| Compound | Symmetry | System | experiment | Functional | Remark | Result |
|---|---|---|---|---|---|---|
| Y2Fe2AlSb | Amm2 | - | - | SevenNet-l3i5 (machine-learned potential) | - | modulus of rigidity (Hill average) 39.04 GPa; modulus of elasticity (Hill average) 102.2 GPa; Hill-averaged Poisson ratio 0.309; longitudinal sound speed in the polycrystalline material 4.879 km/s; S-wave velocity of the polycrystalline material 2.566 km/s; Debye temperature Θ_D from the average sound velocity 312.4 K |
| Rb2PtH4 | I4/mmm | on the lattice of K2PtH4 | - | PBEsol | - | modulus of rigidity (Hill average) 6.35 GPa; modulus of elasticity (Hill average) 17.70 GPa; elastic stiffness constant C11 29.83 GPa; elastic stiffness constant C12 24.21 GPa; elastic stiffness constant C13 26.76 GPa |
| manganese metagermanate (MnGeO3) | R3c | - | MnGeO3 (ilmenite structure, R-3): longitudinal speed of sound = 6.96 km/s (polycrystal), transverse speed of sound = 3.61 km/s (polycrystal); MnGeO3 (orthopyroxene (enstatite type), Pbca): Debye temperature = 230 K (calorimetric, from heat capacity between 15.6 and 29 K) | rigid-ion Morse (force field) | doubtful | modulus of rigidity (Hill average) 114.5 GPa; modulus of elasticity (Hill average) 290.9 GPa; Hill-averaged Poisson ratio 0.270; longitudinal sound speed in the polycrystalline material 7.881 km/s; S-wave velocity of the polycrystalline material 4.422 km/s; Debye temperature Θ_D from the average sound velocity 681.0 K |
| tantalum(IV) oxide (TaO2) | Pa-3 | on the lattice of RuO2 | - | MACE-MPA-0 (machine-learned potential) | - | modulus of rigidity (Hill average) 45.66 GPa; modulus of elasticity (Hill average) 132.2 GPa; elastic stiffness constant C11 529.7 GPa; elastic stiffness constant C12 375.1 GPa; elastic stiffness constant C44 31.63 GPa; Hill-averaged Poisson ratio 0.448 |
| CaZn2Ga2 | P4/nmm | - | - | SevenNet-l3i5 (machine-learned potential) | - | modulus of rigidity (Hill average) 14.99 GPa; modulus of elasticity (Hill average) 41.38 GPa; elastic stiffness constant C11 74.15 GPa; elastic stiffness constant C12 44.42 GPa; elastic stiffness constant C13 49.18 GPa; elastic stiffness constant C33 89.74 GPa |
| InSc3Al2N6 | Cm | - | - | PET-MAD-S 1.6 (machine-learned potential) | - | modulus of rigidity (Hill average) 80.89 GPa; modulus of elasticity (Hill average) 209.4 GPa; Hill-averaged Poisson ratio 0.295; longitudinal sound speed in the polycrystalline material 7.996 km/s; S-wave velocity of the polycrystalline material 4.314 km/s; Debye temperature Θ_D from the average sound velocity 620.3 K |
| InGaN2 | P3m1 | - | - | PBE | - | modulus of rigidity (Hill average) 69.39 GPa; modulus of elasticity (Hill average) 178.4 GPa; elastic stiffness constant C11 231.1 GPa; elastic stiffness constant C12 92.94 GPa; elastic stiffness constant C13 79.28 GPa |
| L12 NiAu3 | - | - | - | PET-OMat-S (machine-learned potential) | - | modulus of rigidity (Hill average) 25.17 GPa; modulus of elasticity (Hill average) 71.43 GPa; elastic stiffness constant C11 165.6 GPa; elastic stiffness constant C12 138.0 GPa; elastic stiffness constant C44 37.59 GPa; Hill-averaged Poisson ratio 0.419 |
| Pd2Ir2GeSi3 | Pm | - | - | PET-OMat-S (machine-learned potential) | - | modulus of rigidity (Hill average) 70.93 GPa; modulus of elasticity (Hill average) 185.7 GPa; Hill-averaged Poisson ratio 0.309; longitudinal sound speed in the polycrystalline material 5.002 km/s; S-wave velocity of the polycrystalline material 2.631 km/s; Debye temperature Θ_D from the average sound velocity 353.0 K |
| Zr2N2O | I4/mmm | - | - | PBEsol | - | modulus of rigidity (Hill average) 38.66 GPa; modulus of elasticity (Hill average) 107.2 GPa; highest Γ-point phonon frequency of the simulation cell 817.8 cm^-1; Hill-averaged Poisson ratio 0.386; longitudinal sound speed in the polycrystalline material 6.973 km/s; S-wave velocity of the polycrystalline material 3.004 km/s |
| CdMnTe2 | P4/mmm | - | - | SevenNet-l3i5 (machine-learned potential) | not the ground state | modulus of rigidity (Hill average) 22.19 GPa; modulus of elasticity (Hill average) 58.08 GPa; energy per atom referenced to the R3m structure 122.8 meV/atom; Hill-averaged Poisson ratio 0.309; longitudinal sound speed in the polycrystalline material 3.507 km/s; S-wave velocity of the polycrystalline material 1.845 km/s |
| Ag5CuSn2 | Pm | - | - | PET-MAD-S 1.6 (machine-learned potential) | - | modulus of rigidity (Hill average) 21.47 GPa; modulus of elasticity (Hill average) 59.31 GPa |
| InScSi2O7 | C2 | - | - | MACE-MPA-0 (machine-learned potential) | - | modulus of rigidity (Hill average) 64.73 GPa; modulus of elasticity (Hill average) 169.8 GPa; Hill-averaged Poisson ratio 0.311; longitudinal sound speed in the polycrystalline material 7.630 km/s; S-wave velocity of the polycrystalline material 3.992 km/s; Debye temperature Θ_D from the average sound velocity 577.7 K |
| Li2SO3 | Cc | - | - | LDA | - | modulus of rigidity (Hill average) 32.92 GPa; modulus of elasticity (Hill average) 84.14 GPa; Hill-averaged Poisson ratio 0.278; longitudinal sound speed in the polycrystalline material 6.418 km/s; S-wave velocity of the polycrystalline material 3.559 km/s |
| hcp nickel | P6_3/mmc | - | Ni (Fm-3m): shear modulus = 76 GPa (electroformed), longitudinal speed of sound = 5608 m/s (293 K, unmagnetized, soft), transverse speed of sound = 2.96 km/s (polycrystal, 293 K); Ni (fcc, Fm-3m): Young's modulus = 214 GPa; Ni (phase not stated): Poisson's ratio = 0.31 (commercially pure, 99.5% Ni) | MACE-MPA-0 (machine-learned potential) | - | modulus of rigidity (Hill average) 83.71 GPa; modulus of elasticity (Hill average) 220.9 GPa; energy relative to fcc 14.81 meV/atom; Hill-averaged Poisson ratio 0.319; longitudinal sound speed in the polycrystalline material 5.937 km/s; S-wave velocity of the polycrystalline material 3.059 km/s |
| Zr4TiO10 | R-3m | - | - | rigid-ion Morse (force field) | - | modulus of rigidity (Hill average) 138.6 GPa; modulus of elasticity (Hill average) 357.9 GPa; elastic stiffness constant C11 456.2 GPa; elastic stiffness constant C12 174.2 GPa; elastic stiffness constant C13 225.2 GPa; elastic stiffness constant C33 407.7 GPa |
| ScPb2NbO6 | Amm2 | - | - | MACE-MPA-0 (machine-learned potential) | - | modulus of rigidity (Hill average) 44.30 GPa; modulus of elasticity (Hill average) 114.7 GPa; Hill-averaged Poisson ratio 0.294; longitudinal sound speed in the polycrystalline material 4.529 km/s; S-wave velocity of the polycrystalline material 2.446 km/s; Debye temperature Θ_D from the average sound velocity 333.0 K |
| Li2Cr3SeO8 | R-3m | - | - | PET-OMat-S (machine-learned potential) | - | modulus of rigidity (Hill average) 68.39 GPa; modulus of elasticity (Hill average) 171.7 GPa; elastic stiffness constant C11 199.2 GPa; elastic stiffness constant C12 69.82 GPa; elastic stiffness constant C13 65.20 GPa; elastic stiffness constant C33 260.1 GPa |
| BAlAs2 | P3m1 | - | - | PET-OMat-S (machine-learned potential) | - | modulus of rigidity (Hill average) 60.93 GPa; modulus of elasticity (Hill average) 146.4 GPa; elastic stiffness constant C11 146.3 GPa; elastic stiffness constant C12 39.15 GPa; elastic stiffness constant C13 34.93 GPa; elastic stiffness constant C33 238.4 GPa |
| TaNbC2 | P-3m1 | - | - | SevenNet-l3i5 (machine-learned potential) | - | modulus of rigidity (Hill average) 131.6 GPa; modulus of elasticity (Hill average) 339.4 GPa; elastic stiffness constant C11 437.4 GPa; elastic stiffness constant C12 144.8 GPa; elastic stiffness constant C13 173.7 GPa; elastic stiffness constant C33 588.4 GPa |
| In3PAsSb | Pm | - | - | MACE-MPA-0 (machine-learned potential) | - | modulus of rigidity (Hill average) 19.55 GPa; modulus of elasticity (Hill average) 51.88 GPa; Hill-averaged Poisson ratio 0.327; theoretical Vickers hardness (H_v, empirical model) 2.952 GPa; longitudinal sound speed in the polycrystalline material 3.834 km/s; S-wave velocity of the polycrystalline material 1.945 km/s |
| Co2PtPd | P4mm | - | - | SevenNet-l3i5 (machine-learned potential) | - | modulus of rigidity (Hill average) 76.50 GPa; modulus of elasticity (Hill average) 200.5 GPa; elastic stiffness constant C11 319.8 GPa; elastic stiffness constant C12 66.76 GPa; elastic stiffness constant C13 137.5 GPa; elastic stiffness constant C33 261.3 GPa |
| Fe | Fm-3m | - | Fe (Im-3m): shear modulus = 81.4 GPa (polycrystal, 293 K, soft), Young's modulus = 212 GPa (polycrystal, 293 K, flexural resonance) | PET-OMat-S (machine-learned potential) | - | modulus of rigidity (Hill average) 99.83 GPa; modulus of elasticity (Hill average) 229.1 GPa; elastic stiffness constant C11 168.1 GPa; elastic stiffness constant C12 78.25 GPa; elastic stiffness constant C44 169.0 GPa |
| SnZrSi2O8 | I-4m2 | - | - | rigid-ion Morse (force field) | - | modulus of rigidity (Hill average) 102.1 GPa; modulus of elasticity (Hill average) 267.5 GPa; elastic stiffness constant C11 461.4 GPa; elastic stiffness constant C12 127.2 GPa; elastic stiffness constant C13 133.4 GPa; elastic stiffness constant C33 408.1 GPa |
| Ti | P6/mmm | - | shear modulus = 60 GPa (polycrystal, resonant ultrasound), Young's modulus = 152 GPa (polycrystal, resonant ultrasound); Ti (P63/mmc): transverse speed of sound = 3.1 km/s (isotropic); Ti (hcp, P63/mmc): Poisson's ratio = 0.34; Ti (phase not stated): longitudinal speed of sound = 6070 m/s (polycrystal, 293 K, isotropic, unbounded solid) | GFN1-xTB (tight binding) | - | modulus of rigidity (Hill average) 40.62 GPa; modulus of elasticity (Hill average) 111.3 GPa; structural energy difference ΔE relative to the hcp phase 153.8 meV/atom; Hill-averaged Poisson ratio 0.370; longitudinal sound speed in the polycrystalline material 6.722 km/s; S-wave velocity of the polycrystalline material 3.055 km/s |
| MgCdTe2 | I-42d | - | - | SevenNet-l3i5+D3(BJ) (machine-learned potential) | - | modulus of rigidity (Hill average) 10.95 GPa; modulus of elasticity (Hill average) 30.02 GPa; elastic stiffness constant C11 47.05 GPa; elastic stiffness constant C12 35.01 GPa; elastic stiffness constant C13 34.84 GPa; elastic stiffness constant C33 46.60 GPa |
| Ga4Sb3P | P-43m | - | - | r2SCAN | - | modulus of rigidity (Hill average) 39.28 GPa; modulus of elasticity (Hill average) 97.08 GPa; elastic stiffness constant C11 99.89 GPa; elastic stiffness constant C12 41.87 GPa; elastic stiffness constant C44 48.12 GPa |
| Li2YTe2F | Cmmm | - | - | PET-MAD-S 1.6 (machine-learned potential) | - | modulus of rigidity (Hill average) 23.88 GPa; modulus of elasticity (Hill average) 60.39 GPa; Hill-averaged Poisson ratio 0.264; longitudinal sound speed in the polycrystalline material 4.380 km/s; S-wave velocity of the polycrystalline material 2.479 km/s; Debye temperature Θ_D from the average sound velocity 274.1 K |
| Al3NPAs | P3m1 | - | - | MACE-MPA-0 (machine-learned potential) | - | modulus of rigidity (Hill average) 33.65 GPa; modulus of elasticity (Hill average) 90.41 GPa; elastic stiffness constant C11 127.5 GPa; elastic stiffness constant C12 68.98 GPa; elastic stiffness constant C13 69.17 GPa; elastic stiffness constant C33 219.7 GPa |
| WTiV2O8 | P2/m | - | - | MACE-MPA-0 (machine-learned potential) | - | modulus of rigidity (Hill average) 72.90 GPa; modulus of elasticity (Hill average) 192.3 GPa |
| InAlO3 | R-3c | - | - | MACE-MPA-0 (machine-learned potential) | - | modulus of rigidity (Hill average) 49.85 GPa; modulus of elasticity (Hill average) 136.6 GPa; elastic stiffness constant C11 288.2 GPa; elastic stiffness constant C12 233.2 GPa; elastic stiffness constant C13 80.20 GPa; elastic stiffness constant C33 262.4 GPa |
| Sc2AlGaN4 | Pm | - | - | SevenNet-l3i5 (machine-learned potential) | - | modulus of rigidity (Hill average) 53.33 GPa; modulus of elasticity (Hill average) 142.9 GPa; Hill-averaged Poisson ratio 0.340; longitudinal sound speed in the polycrystalline material 7.468 km/s; S-wave velocity of the polycrystalline material 3.682 km/s; Debye temperature Θ_D from the average sound velocity 526.1 K |